DFT results

At the DFT-r2SCAN level, Nb₇Ti₃B₂₀ (space group Pmmm, #47) shows a V/N of 9.0 A^3/atom.
At the DFT-r2SCAN level, CuSc₂As (space group Pmmn, #59) shows a V/N of 19.4 A^3/atom.
According to DFT-r2SCAN, NiTe₂ (space group Pnnm, #58) has a V/N of 22.8 A^3/atom. In experiments on NiTe2 (P-3m1), the volume is 22.94 Å³/atom (diffraction).
According to DFT-r2SCAN, Zn₇Mg₃Li₁₀N₁₀ (space group P4̄m2, #115) has a V/N of 9.8 A^3/atom.
At the r2SCAN+rVV10 level, GaCs₆Sb₃ (space group P2₁/m, #11) shows a V/N of 43.3 A^3/atom. In experiments on it, the volume is 44.01 Å³/atom (diffraction).
At the DFT-r2SCAN level, WSc₃N₅ (space group R3̄, #148) shows a V/N of 15.9 A^3/atom.
According to DFT-r2SCAN, NbCoBa₂O₆ (space group I4/mmm, #139) has a V/N of 13.3 A^3/atom.
At the r2SCAN+rVV10 level, As₂Se₃ (space group P2₁/m, #11) shows a V/N of 23.9 A^3/atom. Experiment gives As2Se3 (P21/c) a volume of 25.62 Å³/atom (diffraction).